{"formula": "ZnIr2Ti", "sg": "P4/mmm", "xc": "r2SCAN+SOC", "volume per atom [Å^3/atom]": 14}
{"formula": "Au2CaF8", "sg": "C2/m", "xc": "rVV10", "frequency of the lowest Γ-point optical mode (negative values denote imaginary frequencies) [cm⁻¹]": -26.37}
{"formula": "InPO4", "sg": "Cmmm", "case": "+1.8% shear strain between [010] and [100]", "xc": "DFT-HSE06", "remark": "doubtful: two programs disagree under PBEsol", "frequency of the lowest Γ-point optical mode (negative values denote imaginary frequencies) [cm⁻¹]": 35.51}
{"formula": "Ni2TiSi", "sg": "P63/mmc", "xc": "DFT-PBEsol", "bulk modulus [GPa]": 201}
{"formula": "Ca3S2Te", "sg": "P-3m1", "case": "-1.5% biaxial strain in the (0001) plane", "xc": "DFT-PBEsol", "frequency of the lowest Γ-point optical mode (negative values denote imaginary frequencies) [cm⁻¹]": 97.33, "direction-averaged lattice contribution to the thermal conductivity at 300 K [W/(m K)]": 6.650, "lattice contribution to the thermal conductivity normal to the c axis at 300 K [W/(m K)]": 7.040, "lattice thermal conductivity parallel to c (300 K) [W/(m K)]": 5.871, "κl,avg (300 K, no isotope scattering) [W/(m K)]": 6.860}
{"formula": "AlCo2FeC", "sg": "P4/mmm", "case": "+2% biaxial strain in the (100) plane", "xc": "WC", "average DOS within approximately ±0.2 eV of the Fermi level [states/eV per atom]": 0.755, "degree of spin polarisation around EF [%]": -39.20, "highest spin moment of any atom [μ_B]": 0.789}
{"formula": "Zn3BeSe4", "sg": "P3m1", "xc": "DFT-r2SCAN", "calculated Eg^dir [eV]": 2.315}
{"formula": "GeSi5", "sg": "C2/m", "xc": "DFT-PBEsol", "volume per atom [Å^3/atom]": 20}
{"formula": "CuRu2", "sg": "P-6m2", "xc": "DFT-r2SCAN", "mass density [g/cc]": 11.18, "mean NN distance [Å]": 2.614, "lattice constant a [Å]": 2.671, "cell length c [Å]": 12.78, "average Cu-site bond length (12 nearest neighbors) [Å]": 2.659}
{"formula": "GaIn2Cd3P3Se3", "sg": "Cm", "case": "at 2 GPa", "xc": "DFT-HSE06", "calculated E_gap [eV]": 1.6}
{"formula": "Sn2SeTe", "sg": "R-3m", "case": "on the lattice of Pb2SeTe", "xc": "DFT-PBEsol", "remark": "without LO-TO splitting", "highest optical phonon frequency at Γ [cm⁻¹]": 133}
{"formula": "In4BaGeSi2", "sg": "P4/mmm", "xc": "optB88-vdW", "average DOS within approximately ±0.2 eV of the Fermi level [states/eV per atom]": 0.455}
{"formula": "Al5GaN6", "sg": "P3m1", "case": "-2% uniaxial strain along [0001]", "xc": "optB88-vdW", "calculated E_gap [eV]": 3.1}
{"formula": "ordered In0.6Al0.4P0.4Sb0.6", "sg": "R3m", "xc": "DFT-r2SCAN", "remark": "doubtful: the gap is so narrow that the bands may be crossed or inverted", "calculated Eg^dir [eV]": 0.081}
{"formula": "Co2FeSi", "sg": "Fm-3m", "measured": "a = 5.647 Å (L2_1 full-Heusler)", "xc": "DFT-r2SCAN", "lattice constant a [Å]": 5.600, "mass density [g/cc]": 7.632, "mean NN distance [Å]": 2.425}
{"formula": "MoTe2", "sg": "P63mc", "measured": "MoTe2 (P63/mmc): highest zone-centre phonon 290 cm⁻¹ (micro-Raman)", "xc": "rVV10", "remark": "without LO-TO splitting", "highest optical phonon frequency at Γ [cm⁻¹]": 273}